Compound & Symmetry & Case & expt. & Functional & Remark & Result \\
\hline
AlSb & P42/mnm & - & AlSb (F-43m): volume = 28.86 Å³/atom (diffraction) & LDA & - & average volume per atom 30.4 Å^3/atom \\
TiGaRuIr & R$\bar{3}$m, #166 & 2/2 superlattice & - & PBEsol & - & average volume per atom 13.9 Å^3/atom \\
Ni$_4$In$_3$Sn$_3$ & P2/m, #10 & 1/1 superlattice & - & r2SCAN & - & formation energy -0.12 eV/atom \\
Li$_3$AgH$_4$Se$_2$S$_2$ & P2, #3 & 2/2 superlattice & - & LMBJ & - & m$_e$* 0.63 m_e \\
SrY$_2$Se$_2$S$_2$ & P2/m, #10 & 1/1 superlattice & - & WC & doubtful & m$_e$* 0.41 m_e \\
ZrTiO$_4$ & I$\bar{4}$m2, #119 & 1/1 superlattice & - & WC & - & average volume per atom 12.7 Å^3/atom \\
YNi$_2$In & Pmma, #51 & - & - & PBEsol & - & bulk modulus K 103 GPa \\
Ti3Al & P63/mmc & - & volume = 16.72 Å³/atom (300 K, diffraction) & r2SCAN & - & average volume per atom 16.6 Å^3/atom \\
HfPdNiZn & F-43m & - & - & r2SCAN & - & average volume per atom 14.8 Å^3/atom \\
Nb$_5$RuSiGe & P$\bar{4}$m2, #115 & 2/2 superlattice & - & r2SCAN & - & density ρ 8.603 g/cc; average distance from each atom to its closest neighbor 2.586 angstrom; lattice parameter along the a axis 5.050 angstrom; unit-cell parameter c 10.09 angstrom; avg. distance from Ge to its 12 NNs 2.830 angstrom; avg. distance from Si to its 12 NNs 2.814 angstrom \\
Ba2SnPbO6 & P4/mmm & 1 + 1 superlattice & - & r²SCAN+rVV10 & - & electronic DOS in a window of about ±0.4 eV centered on the Fermi energy 0.176 states/eV per atom \\
Pt2Mo-type VNi$_2$ & Immm, #71 & - & volume = 11.57 Å³/atom (diffraction) & PET-OMat-S (machine-learned potential) & - & average volume per atom 11.4 Å^3/atom \\